Computed values

[r²SCAN] Y2Pd2Pb in P4/mbm, +1% uniaxial strain along [001]: mean atomic volume = 22.6 A^3/atom; vs experiment: unstrained Y2Pd2Pb (P4/mbm): volume = 21.95 Å³/atom (diffraction)
[GGA-PBEsol] KHgAs3O6 in R3: low-frequency dielectric constant = 12.9
[MACE-MPA-0 (machine-learned potential)] Co2NiCu2 in Imm2, No. 44, under biaxial strain of +0.5% in the (010) plane: mean atomic volume = 11.4 A^3/atom
[MACE-MPA-0 (machine-learned potential)] Sc2InP3 in P-6m2, No. 187: mean atomic volume = 19.9 A^3/atom
[PW91] WC-type molybdenum monocarbide: density of electronic states g(E) within roughly 0.2 eV on either side of the Fermi level = 0.210 states/eV per atom, Fermi-surface average of v_F = 5.677 10⁵ m/s
[PET-OMAD-S (machine-learned potential)] Pt4Zn3Ge3 in P2/m, No. 10: formation enthalpy = -0.41 eV atom⁻¹
[GGA-PBEsol] TiSiC2 in P3m1, No. 156, -0.8% [11-20] uniaxial strain: strain-induced change in total energy = 0.762 meV atom⁻¹, σ (uniaxial, tension positive) = -2.305 GPa
[GGA-PBE] Y2AlVO7 in Cm, No. 8: calculated minimum direct energy gap = 2.698 eV